DFT results

cubic Ag3Sn (Pm-3m, no. 221)
functional: RPBE
average volume per atom: 20.1 A^3/atom
observed: Ag3Sn (Pmmn): volume 18.49 Å³/atom (diffraction)

tetragonal GaAl2P2As (I-4m2, no. 119)
functional: SCAN
average volume per atom: 21.1 A^3/atom

columbite TiO2
functional: MACE-MPA-0 (machine-learned potential)
average volume per atom: 10.6 A^3/atom
observed: TiO2 (P42/mnm): volume 10.41 Å³/atom (diffraction)

orthorhombic MgZnSSe (Pmm2, no. 25), (010) in-plane biaxial strain of +2.4%
functional: PET-OMat-S (machine-learned potential)
average volume per atom: 24.1 A^3/atom

AlCu (Pmmn)
functional: PET-OMAD-S (machine-learned potential)
average volume per atom: 13.2 A^3/atom
observed: AlCu (C2/m): volume 14.03 Å³/atom (diffraction)

cubic TaWNb2 (F-43m, no. 216)
functional: GGA-PBEsol
average volume per atom: 17.0 A^3/atom

cubic RbIn (Fd-3m, no. 227)
functional: optB88-vdW
average volume per atom: 36.3 A^3/atom

AlB2-type ScB2
functional: SevenNet-l3i5 (machine-learned potential)
average volume per atom: 10.1 A^3/atom
observed: volume 10.08 Å³/atom (diffraction)

B2 TaMo
functional: EAM (force field)
average volume per atom: 16.7 A^3/atom

trigonal MoVC2 (P-3m1, no. 164)
functional: revPBE
average volume per atom: 10.1 A^3/atom

trigonal MgZnSe2 (P3m1, no. 156)
functional: LDA+SOC
average volume per atom: 23.5 A^3/atom

tetragonal KMgP (P4/nmm, no. 129)
functional: GGA-PBE
average volume per atom: 25.3 A^3/atom